DFT results

MACE-MPA-0+D3(BJ) (machine-learned potential) run on ordered Al₀.₅Ga₁.₅O₃ in Cm, no. 8 finished: formation enthalpy = -2.38 eV per atom
DFT-PBEsol run on scandium oxide Sc₂O₃ in R3̄c, no. 167, (0001) slab, film thickness 4.7 Å finished: E_vac − E_VBM = 3.97 eV
PET-OMat-S (machine-learned potential) run on iron nickel carbide Fe₂NiC in Cc, no. 9 finished: volume = 9.9 Å3/atom
DFT-PBE run on MgZn2O3 in P21, Br substituting for O (next to 4 Zn), 1 in 12 finished: a = 3.352 Å, unit-cell edge length b = 5.414 Å, c-axis lattice parameter = 8.914 Å, average distance from the dopant site to its 4 nearest neighbors = 2.490 Å, ΔV/V (per-atom volumes) = 7.449 %
DFT-PBEsol run on zirconium platinum selenide Zr₃PtSe₈, 2D sheet finished: mean nearest-neighbour distance = 2.595 Å, thickness d from the bottommost to the topmost atom = 3.197 Å, a = 7.335 Å, average distance between Pt and its 6 nearest neighbours = 2.553 Å, average distance between Zr and its 6 nearest neighbours = 2.677 Å
PET-OMat-S (machine-learned potential) run on Sn₃GeTe₃Se in R3m, no. 160 finished: compression modulus = 28 GPa
PBE0@PBE run on MgZnSe2 in P3m1 finished: theoretical lowest direct band-gap energy E_dir = 3.405 eV
DFT-r2SCAN run on zirconium ruthenium phosphide ZrRuP in P31m, no. 157, Ru_P× center (next to 6 Ru and 3 Zr), 27 atoms per supercell, pure elements as reference finished: defect formation enthalpy ΔH_f = 2.09 eV
DFT-PBE run on platinum cobalt oxide PtCoO₂ in R3̄m, no. 166, (112̄0) slab, film thickness 5.7 Å finished: mean nearest-neighbour distance = 1.897 Å, z_max − z_min of the slab's atomic positions = 4.258 Å, minimum nearest-neighbour distance = 1.859 Å
DFT-PBEsol run on CeTe in Fm-3m, (001) surface, 6.2 Å film finished: electron work function = 3.31 eV
DFT-PBEsol run on mercury indium telluride HgIn₂Te₄ in C2, no. 5 finished: volume = 34.2 Å3/atom; vs measured: HgIn2Te4 (I-4): volume = 33.81 Å³/atom (diffraction)
DFT-PBE run on tantalum carbide TaC, (112̄0) surface slab, approximately 8 Å thick finished: theoretical bandgap energy = 0.00 eV
DFT-PBEsol run on TiSi₃C₄ in Pmm2, no. 25, V_Ti× center, 32 atoms per supercell, pure elements as reference finished: defect formation enthalpy ΔH_f = 6.42 eV
DFT-PBEsol run on CoNiB2 in Amm2, (010) surface, 7.2 Å film finished: surface energy per unit area = 3.17 J m⁻²
DFT-r2SCAN run on barium strontium titanium oxide BaSrTi₂O₆ in P4mm, no. 99, V_O× center (site 3 of 4), supercell of 30 atoms (remark: doubtful: the moment doesn't fit the electron count, so bands are partly filled on this k-mesh) finished: net spin magnetisation per cell = 1.875 μ_B, maximum site-projected spin moment = 0.258 μ_B
vdW-DF-cx run on indium gallium phosphide In₂GaP₃ in P3m1, no. 156, Pb_Ga center (site 1 of 2), substituted fraction x = 1/6 (remark: doubtful) finished: net spin magnetisation per cell = 0.109 μ_B, maximum site-projected spin moment = 0.022 μ_B
DFT (LDA) run on indium scandium aluminum nitride InSc3Al2N6 in P3m1, Hg incorporated on the Sc sublattice (site 2 of 3), 1 in every 9 substituted finished: theoretical maximum bandgap in the neighbourhood of the Fermi energy = 1.739 eV, theoretical highest occupied to lowest unoccupied eigenvalue gap = 0.000 eV
AM05 run on Ti2CoAl3 in Pmm2 finished: density of states N(E) averaged over approximately E_F ± 0.4 eV = 0.813 states/eV per atom, maximum site-projected spin moment = 0.015 μ_B
DFT-PBE run on lead zirconium titanium oxide Pb₂ZrTiO₆ in Amm2, no. 38, (010) slab, film thickness 16.1 Å finished: E_vac − E_VBM = 5.31 eV
TPSS run on lithium iodide LiI in P6₃mc, no. 186, (101̄0) slab, film thickness 7.9 Å finished: theoretical bandgap energy = 4.79 eV; vs measured: LiI (P63mc): optical gap = 6.12 eV (film, exciton spectrum)
MS2 run on Li-Ga compound LiGa in Fd3̄m, no. 227, V_Ga× center, supercell size: 32 atoms, chemical potential limit: Li-rich (remark: doubtful) finished: defect formation enthalpy ΔH_f = 0.03 eV
revTPSS run on silver gold fluoride AgAuF₄ in I4/mcm, no. 140, O_F center, 12.5% O-doped finished: net spin magnetisation per cell = 1 μ_B, maximum site-projected spin moment = 0.302 μ_B
PW91 run on Hf₂Pt₂Se₃S₅, 2D sheet (remark: doubtful: it includes the strain energy of another functional's geometry) finished: formation enthalpy = -0.93 eV per atom
HSE06@PBE run on vacancy-ordered double perovskite Cs₂SnI₆, (111) slab, film thickness 20.9 Å finished: E_vac − E_VBM = 6.34 eV; vs measured: Cs2SnI6 (Fm-3m): ionisation energy = 5.92 eV (approximate value, X-ray photoelectron spectroscopy)
TPSS run on niobium oxide Nb₂O₅ in Pbam, no. 55, Sn_Nb center, substituted fraction x = 1/8 finished: theoretical maximum bandgap in the neighbourhood of the Fermi energy = 2.174 eV, theoretical highest occupied to lowest unoccupied eigenvalue gap = 0.695 eV; vs measured: undoped Nb2O5 (phase not stated): band gap = 3.49 eV (approximate)
RPBE run on ordered Cs₀.₅Rb₀.₅O in Imm2, no. 44, V_Rb× center, supercell of 32 atoms finished: maximum site-projected spin moment = 0.097 μ_B
DFT-PBE run on ordered Hf₀.₂₅Zr₀.₇₅O₂ in P4̄2m, no. 111 finished: a = 5.108 Å, c-axis lattice parameter = 5.268 Å
DFT-HSE06 run on ordered In₀.₅Ga₀.₅Se in P3m1, no. 156, 2D sheet, 4 monolayers finished: theoretical bandgap energy = 1.33 eV
r2SCAN+D4 run on indium gallium aluminum nitride In₂Ga₃AlN₆ in P3m1, no. 156, Al_In× center (site 2 of 2), 36 atoms per supercell, pure elements as reference finished: defect formation enthalpy ΔH_f = -3.58 eV
DFT-r2SCAN run on Pt-Hg compound Pt₃Hg in Pm3̄m, no. 221, (111) slab, film thickness 11.6 Å finished: electron work function = 5.22 eV
DFT-PBEsol run on SiGe2N4 in P21/m, (010) surface, 7.6 Å film finished: theoretical bandgap energy = 0.94 eV
PBE+D3(BJ) run on 3R-MoSe2 in R3m, sheet, 2 layers finished: directionally averaged hole effective mass (harmonic mean) = 1.305 m_e